Experimentally, Cs2TeCl6 (Fm-3m) has a volume of 31.69 Å³/atom (diffraction). Calculations on vacancy-ordered double perovskite cesium hexachlorotellurate with r²SCAN yield an atomic volume of 32.8 Å³/atom.
With r²SCAN, we obtain for AgTe3 in Im-3m an E_f of 0.00 eV atom⁻¹.
With r²SCAN, we obtain for MoAl2 in P4/mmm ((001) biaxial strain, ε_∥ = +0.75%) a D(E) averaged from about 0.4 eV below to about 0.4 eV above E_F of 0.420 states/eV per atom.
Calculations on Cd3Zn2Se4Te in Cm with SCAN (remark: doubtful: it includes the strain energy of another functional's geometry) yield an E_f of -0.65 eV atom⁻¹.
With PBEsol, we obtain for the point defect Zr_Ti in Ti2CuAl in Cmmm (6.25% Zr-doped) an a-axis lattice constant of 5.355 angstrom, a b lattice parameter of 7.707 angstrom, a c-axis length of 2.891 angstrom, an average distance from the dopant site to its 12 nearest neighbors of 2.816 angstrom and a change in average atomic volume of 1.358 %.
With PBEsol, we obtain for the point defect N_O (3-fold site) in MgPbSn2O6 in R3 (on 1 of 18 sublattice sites) (remark: doubtful: it includes the strain energy of another functional's geometry) a substitution energy E_sub of 4.08 eV.
Calculations on CuAu-ordered InGaSb2 with PBEsol yield a bulk modulus B_0 of 47 GPa.
Calculations on Fe2P-type Pt2Ge in P-62m with PBEsol yield a D(E) averaged from about 0.2 eV below to about 0.2 eV above E_F of 0.224 states/eV per atom.
With PBEsol, we obtain for a SnGe(1 1 0) slab in F-43m (H-terminated 11.0 Å slab) (remark: doubtful: it includes the strain energy of another functional's geometry) a surface formation energy with respect to the bulk and H2 molecules of 0.324 J/m2.
Calculations on the neutral point defect V_Mg in rutile magnesium difluoride in P42/mnm (+1.5% biaxial (001) strain, 24-atom supercell, F-rich conditions) with PBE yield a formation energy of 1.97 eV.
Calculations on a CsCl-type ruthenium monosilicide(1 1 0) slab in Pm-3m (16.5-Å-thick slab) with LDA (remark: doubtful: it includes the strain energy of another functional's geometry) yield a surface energy σ of 1.99 J/m2.
Calculations on the point defect Hf_Sc (site 1 of 2) in Y2Sc3N5 in C2/m (on 1 of 9 sublattice sites) with r²SCAN+rVV10 (remark: doubtful: it includes the strain energy of another functional's geometry) yield a substitution energy E_sub of -0.63 eV.
Calculations on NaScSi2O6 in C2/c with MACE-MPA-0 (machine-learned potential) yield an E_f of -3.06 eV atom⁻¹.
Calculations on an actinium mononitride(10-10) slab in P63mc (14.7-Å-thick slab) with r²SCAN yield a surface energy σ of 0.77 J/m2.
Calculations on Se substituting for I (site 1 of 2) in 4H-CdI2 in P63mc (1 in 16) with PBE+D3(BJ) yield a substitution energy E_sub of 1.94 eV.
Calculations on a B2 ZrRu(1 1 0) slab in Pm-3m (4.6-Å-thick slab) with LDA yield a D(E) averaged from about 0.2 eV below to about 0.2 eV above E_F of 0.685 states/eV per atom.
Calculations on the (10-10) surface of Cd3Zn3TeS2Se3 in P31m (12.6 Å film) with PBE yield an E_vac − E_VBM of 5.69 eV.
Calculations on a Zr2CN(1 1 0) slab in P4/mmm (9.3-Å-thick slab) with PET-OMAD-S (machine-learned potential) yield a surface energy σ of 1.59 J/m2.
Measurements on InS (Pnnm) find a band gap of 2.07 eV (orthorhombic, 4.2 K). Calculations on orthorhombic indium(II) sulfide with GW (G₀W₀@PBE) yield a computed bandgap energy of 1.53 eV.
Experimentally, bulk HgTe (zincblende, F-43m) has a band gap of 0.0 eV (298 K, zero-gap, direct). With HSE06@PBE, we obtain for the (10-10) surface of HgTe in P3221 (11.0 Å film) a computed bandgap energy of 1.43 eV.
With PBEsol, we obtain for Au substituting for Cd in CdZnS2 in P-4m2 (1 in 8) a substitution energy E_sub of 2.19 eV.
Experiment gives bulk YOF (R-3m) a band gap of 7.2 eV (powder). Calculations on the (100) surface of tetragonal YOF in P4/nmm (7.6 Å film) with HSE06@PBE yield a computed bandgap energy of 5.46 eV.
As measured, HfO2 (monoclinic, P21/c) has a formation enthalpy of -1144.7 kJ/mol (298 K). Calculations on hafnium dioxide in P42/nmc with LDA (remark: doubtful: it includes the strain energy of another functional's geometry) yield an E_f of -3.96 eV atom⁻¹.
With GFN1-xTB (tight binding), we obtain for Si3Ge in P-4m2 a maximum phonon frequency at Γ (simulation cell) of 435.2 cm⁻¹ and an enthalpy of mixing ΔH_mix with respect to pure Fd-3m germanium and Fd-3m silicon of -71.53 meV/atom.